First-principles data

At the DD-r2SCANH level, Ge substituting for V in ScVO4 (C2/c) (1 in 4) (remark: doubtful: a hybrid seldom loses a moment, so this one has probably kept a false state from its start) shows a theoretical widest band gap in the vicinity of the Fermi level of 3.544 eV, a theoretical E$_{LUMO}$ − E$_{HOMO}$ of 0.000 eV, a net spin magnetic moment per cell of 0.000 Bohr magnetons and a highest spin moment of any atom of 0.000 Bohr magnetons. As measured, undoped ScVO4 (I41/amd) has an optical gap of 3.49 eV (77 K, lowest band of the luminescence excitation spectrum).
According to MN15, cubic InN has a theoretical widest band gap in the vicinity of the Fermi level of 1.790 eV and a theoretical E$_{LUMO}$ − E$_{HOMO}$ of 1.790 eV. When it is measured, the band gap is 0.61 eV (zincblende, direct).
According to HSE06, rhombohedral HgZnSeTe (R3m) has a theoretical widest band gap in the vicinity of the Fermi level of 0.604 eV and a theoretical E$_{LUMO}$ − E$_{HOMO}$ of 0.604 eV.
According to PBEsol, CuCrO2 (Cmcm) has a theoretical widest band gap in the vicinity of the Fermi level of 1.081 eV and a theoretical E$_{LUMO}$ − E$_{HOMO}$ of 1.081 eV. In the lab, CuCrO2 (R-3m) shows a band gap of 3.2 eV.